{"formula": "3R-MoS2", "xc": "PBE+D3(BJ)", "computed direct band gap [eV]": 1.772}
{"formula": "Ga3N2P", "sg": "P63mc", "case": "under 3 GPa pressure", "xc": "RPBE+SOC", "DOS within ~0.4 eV of EF [states/eV per atom]": 0.058}
{"formula": "CuZn2GaS4", "sg": "I-42m", "case": "+1% uniaxial strain along [001]", "xc": "r2SCAN meta-GGA", "atomic volume [A^3/atom]": 19.1, "expt.": "unstrained CuZn2GaS4 (I-42m): volume 19.03 Å³/atom (299 K, diffraction)"}
{"formula": "V2Mn2InO10 (vanadium manganese indium oxide)", "sg": "C2/m", "xc": "r2SCAN meta-GGA", "magnetic moment [μB/atom]": 0.47}
{"formula": "PbRuO3 (lead ruthenium oxide)", "sg": "Pm-3m", "case": "under 7.5 GPa pressure", "xc": "RPBE", "DOS at EF [states/eV per atom]": 0.516, "spin polarization around the Fermi energy [%]": -9.13, "max. atomic spin moment ms [μB]": 1.044}
{"formula": "Sn2Ge2S7Se", "sg": "P3m1", "case": "at 4 GPa", "xc": "PBE+D3(BJ)", "computed VBM–CBM gap [eV]": 0.00}
{"formula": "CaIrO3", "sg": "Cmcm", "case": "at 16 GPa", "xc": "DFT (PBEsol)", "computed VBM–CBM gap [eV]": 0.00, "expt.": "CaIrO3 (post-perovskite, Cmcm) at ambient pressure: band gap 0.34 eV (resistivity)"}
{"formula": "ordered W0.5Mo0.5O3", "sg": "Pmma", "xc": "rSCAN", "remark": "doubtful", "effective mass of electrons [m₀]": 0.25}
{"formula": "ordered In0.5Ga0.5S", "sg": "P-6m2", "case": "lattice parameters set to InGaSe2 values", "xc": "PBE+D3(BJ)", "⟨dNN⟩ [Å]": 2.494, "⟨dNN⟩ (S site, 3-fold coordination) [Å]": 2.494}
{"formula": "HfSSe", "sg": "P-3m1", "case": "under 4 GPa pressure", "xc": "B3PW91", "remark": "doubtful: the step to a band edge, which was taken from another method's bands, may not hold here", "computed direct band gap [eV]": 1.990}
{"formula": "ordered Mg0.5Zn0.5O", "sg": "P-3m1", "case": "ε_[11-20] = +2.4%, uniaxial", "xc": "optB86b-vdW+U", "effective mass of electrons [m₀]": 0.33}
{"formula": "HfVAlC (hafnium vanadium aluminum carbide)", "sg": "P-3m1", "case": "P-3m1 ordering, 0% unlike pairs", "xc": "DFT (PBE)", "computed VBM–CBM gap [eV]": 0.00}
{"formula": "SnBi2Te4 (tin bismuth telluride)", "sg": "I-4m2", "case": "ε_[001] = +1%, uniaxial", "xc": "MACE-MPA-0 (machine-learned potential)", "strain energy per atom [meV atom⁻¹]": 0.769, "tension-positive uniaxial stress [GPa]": 0.679}
{"formula": "ordered W0.5Mo0.5S2", "case": "free-standing 2D crystal, uniaxial strain of -0.75% parallel to the shortest primitive vector", "xc": "GFN1-xTB (tight binding)", "effective mass of electrons [m₀]": 0.50}
{"formula": "FeCoB (iron cobalt boride)", "sg": "Amm2", "case": "ε_[100] = -1.5%, uniaxial", "xc": "DFT (PBE)", "DOS within ~0.4 eV of EF [states/eV per atom]": 0.884, "spin polarization around the Fermi energy [%]": -35.76, "max. atomic spin moment ms [μB]": 2.093, "strain energy per atom [meV atom⁻¹]": 1.825, "tension-positive uniaxial stress [GPa]": -4.453}
{"formula": "LaLuO3 (lanthanum lutetium oxide)", "sg": "C2/m", "case": "ε_[100] = +2%, uniaxial", "xc": "MACE-MPA-0+D3(BJ) (machine-learned potential)", "atomic volume [A^3/atom]": 14.5}
{"formula": "zincblende Si0.5Ge0.5", "case": "+1.12% [110]/[001] shear strain", "xc": "AM05", "strain energy per atom [meV atom⁻¹]": 0.625, "stress in shear [GPa]": 0.819}
{"formula": "Mo5B6 (molybdenum boride)", "sg": "Cmmm", "xc": "SevenNet-0 (machine-learned potential)", "atomic volume [A^3/atom]": 10.1}
{"formula": "Tb5Ni2Sb (terbium nickel antimonide)", "sg": "I4/mcm", "xc": "DFT (PBE)", "enthalpy of formation [eV atom⁻¹]": -0.53}
{"formula": "VTiTaC3 (vanadium titanium tantalum carbide)", "sg": "I4mm", "case": "(001) biaxial strain, ε = -1.6%", "xc": "DFT (PBEsol)", "a-axis length [Å]": 3.000, "c-axis lattice parameter [Å]": 12.94, "mass density [g/cm^3]": 9.006, "⟨dNN⟩ [Å]": 2.084, "shortest Ti nearest-neighbour distance [Å]": 2.081, "distance from titanium to the furthest atom in its first coordination sphere [Å]": 2.233}
{"formula": "ordered Zr0.5Ti0.5S3", "case": "free-standing 2D crystal, +4.5% in-plane biaxial strain", "xc": "DFT (PBE)", "remark": "doubtful", "electron affinity [eV]": 5.04}
{"formula": "RbNa2V3O9 (rubidium sodium vanadium oxide)", "sg": "P-1", "xc": "PBE+U", "magnetic moment [μB/atom]": 0.00}
{"formula": "InGa2N3 (indium gallium nitride)", "sg": "Cmc21", "xc": "PBE0@PBE", "computed VBM–CBM gap [eV]": 2.80}
{"formula": "B2 CoTi", "sg": "Pm-3m", "xc": "DFT (PBE)", "DOS within ~0.2 eV of EF [states/eV per atom]": 0.956, "average Fermi velocity [10⁵ m/s]": 3.367, "max. atomic spin moment ms [μB]": 0.908}